{"formula": "ordered Ba0.5Sr0.5TiO3", "sg": "Pmm2", "case": "-0.5% biaxial strain in the (100) plane", "xc": "PET-OMat-S+D3(BJ) (machine-learned potential)", "remark": "doubtful: the cells may differ in a second way, such as a distortion that only some of them made, so their differences needn't come from the stated change", "V/N [Å^3/atom]": 12.5}
{"formula": "rorisite (CaFCl)", "sg": "P4/nmm", "case": "+1.2% biaxial strain in the (100) plane", "xc": "GGA-PBE", "minimum optical phonon frequency ω_min at the Γ point (imaginary modes negative) [cm-1]": 117.8, "mean clamped-ion dielectric constant": 2.996, "direction-averaged n(0)": 1.731, "expt.": "unstrained CaFCl (rorisite, P4/nmm): refractive index 1.635 (at 589 nm, along c)"}
{"formula": "Re2TeMoO12", "sg": "P4mm", "xc": "GGA-PBEsol", "remark": "doubtful", "electronic density of states near the Fermi level (within about 0.4 eV) [states/eV per atom]": 0.127}
{"formula": "ZnO", "sg": "P63/mmc", "xc": "rigid-ion Morse (force field)", "remark": "doubtful: it includes the strain energy of another functional's geometry", "total energy per atom referenced to the wurtzite (B4) structure [meV per atom]": 338.6}
{"formula": "MgAl4ZrN6", "sg": "Cm", "xc": "GGA-PBEsol", "remark": "doubtful: the k-points may have missed a band edge, or a crossing of bands", "hole effective mass (harmonic mean over directions) [m₀]": 1.666}
{"formula": "tetragonal TlSe", "sg": "I4/mcm", "xc": "GGA-PBE", "arithmetic mean of the Voigt and Reuss shear moduli [GPa]": 9.00, "polycrystalline Young's modulus (Hill) [GPa]": 23.64, "elastic stiffness coefficient c11 [GPa]": 31.55, "elastic stiffness coefficient c12 [GPa]": 14.65, "elastic stiffness coefficient c13 [GPa]": 11.18}
{"formula": "BiSb3Se6", "case": "2D sheet", "xc": "GGA-PBEsol", "remark": "doubtful", "hole effective mass (harmonic mean over directions) [m₀]": 1.366}
{"formula": "ordered Hg0.25Zn0.75S0.5Se0.5", "sg": "P3m1", "xc": "GW (G0W0@PBE)", "calculated electronic band gap [eV]": 1.47}
{"formula": "Th2Sn", "sg": "I4/mcm", "xc": "PET-MAD-S 1.6 (machine-learned potential)", "remark": "without LO-TO splitting", "ω_max(Γ) [cm-1]": 156}
{"formula": "Co3NiSi4", "sg": "R3", "xc": "SCAN", "calculated electronic band gap [eV]": 0.00}
{"formula": "GeSi2", "sg": "C2/m", "case": "+3.6% uniaxial strain along [100]", "xc": "Tersoff (force field)", "remark": "without LO-TO splitting", "ω_max(Γ) [cm-1]": 507}
{"formula": "rock-salt LiCl", "xc": "DFT-LDA", "V/N [Å^3/atom]": 15.3, "expt.": "volume 17.00 Å³/atom (diffraction)"}